DFT results

Within DFT-PBE, PdAu₂In₃ (R3m, #160) is found to have a density of states N(E) averaged over approximately EF ± 0.2 eV of 0.413 states/eV per atom.

Within SevenNet-l3i5 (machine-learned potential), ZnSnN₂ (P3m1, #156) is found to have a lowest zone-centre optic mode frequency (negative when imaginary) of 90.87 cm⁻¹.

Within LDA (VWN), rock salt HfN is found to have an electronic density of states at the Fermi level N(EF) of 0.317 states/eV per atom and a mean Fermi speed of 10.70 10⁵ m/s.

Within WC, CrFe2Si (Fm-3m) is found to have a net magnetic moment μ of 0.50 μ_B/atom. Measurements on it find a saturation moment per atom of 0.525 μB (polycrystal, 5 K, SQUID magnetometry).

Within LAK, Co2Pd2Mn (R3m) (+2.4% biaxial strain in the (0001) plane) is found to have a net magnetic moment μ of 1.67 μ_B/atom.

Al4P3As (I-42m) was studied in DFT-PBEsol, where its me* equals 0.30 m0.

KCo₂Zn₉ (P6/mmm, #191) was studied in optB88-vdW, where its V/N equals 17.8 Å³ per atom.

Mg₄SnGeSi₂N₈ (P1, #1) was studied in DFT-PBE, where its unit-cell edge length a equals 5.165 angstrom, its cell length b equals 5.544 angstrom, its c lattice constant equals 6.666 angstrom, its mass density equals 3.974 g/cm3, its avg. NN distance rNN equals 1.879 angstrom and its minimum distance from Sn to its nearest neighbors equals 2.032 angstrom.